Calculated properties

* BaCaSiO4 (P3): hybrid DFT (HSE06) calculated lowest direct bandgap 6.38 eV
* Y3Ga4IrO12 (Ia-3): hybrid DFT (HSE06) calculated lowest direct bandgap 3.13 eV, calculated SOC-corrected band gap 2.86 eV
* Mg2In2SeS4 (P-3m1): hybrid DFT (HSE06) calculated lowest direct bandgap 1.34 eV, calculated SOC-corrected band gap 1.21 eV
* MoAs₂Te₂ (P3m1): hybrid DFT (HSE06) calculated lowest direct bandgap 1.42 eV, calculated SOC-corrected band gap 0.82 eV
* ordered Cd₀.₂₅Zn₀.₇₅Te (P-43m): HSEsol calculated lowest direct bandgap 1.96 eV, mass density 5.78 g cm⁻³, energy relative to competing phases 9 meV atom⁻¹
* CdGeO₃ (cadmium metagermanate) (C2/c): hybrid DFT (HSE06) calculated lowest direct bandgap 3.48 eV, calculated SOC-corrected band gap 3.32 eV, mass density 5.86 g cm⁻³, energy relative to competing phases 1 meV atom⁻¹; vs experimental value: density 5.7 g/cm³ (diopside type, direct density measurement)
* Y₃Sb₅O₁₂ (I-43m): hybrid DFT (HSE06) calculated lowest direct bandgap 4.26 eV
* PbGeO3 (R-3): hybrid DFT (HSE06) calculated lowest direct bandgap 4.53 eV, calculated SOC-corrected band gap 4.02 eV; vs experimental value: PbGeO3 (phase not stated): optical gap 3.94 eV (powder, nanostructure, flower-like microstructures of nanorods 100-300 nm wide, optical absorption edge)
* MgHfN₂ (I4₁/amd): hybrid DFT (HSE06) calculated lowest direct bandgap 1.78 eV, calculated SOC-corrected band gap 1.72 eV
* Be₂Ga₂Al₄O₁₁ (C2/c): DFT-PBEsol calculated lowest direct bandgap 4.50 eV
* Li₃La₃W₂O₁₂ (Ia-3d): hybrid DFT (HSE06) calculated lowest direct bandgap 4.73 eV, mass density 6.59 g cm⁻³, energy relative to competing phases -20 meV atom⁻¹
* TiGe₂O₆ (P321): hybrid DFT (HSE06) calculated lowest direct bandgap 4.17 eV, calculated SOC-corrected band gap 4.13 eV, mass density 5.66 g cm⁻³, energy relative to competing phases 134 meV atom⁻¹
* InBO3 (P-31c): hybrid DFT (HSE06) calculated lowest direct bandgap 5.09 eV, calculated SOC-corrected band gap 4.56 eV, mass density 5.47 g cm⁻³, energy relative to competing phases 22 meV atom⁻¹; vs experimental value: InBO3 (R-3c): band gap 5.4 eV (powder)
* ordered In₀.₂₅Al₀.₇₅N (Pmn2₁): hybrid DFT (HSE06) calculated lowest direct bandgap 3.92 eV
* Ac₂SiO₄Te (Pbcm): hybrid DFT (HSE06) calculated lowest direct bandgap 3.46 eV, calculated SOC-corrected band gap 3.35 eV
* corundum-type Mg₄Ta₂O₉ (P-3c1): hybrid DFT (HSE06) calculated lowest direct bandgap 6.03 eV, calculated SOC-corrected band gap 5.97 eV, mass density 6.20 g cm⁻³, energy relative to competing phases -28 meV atom⁻¹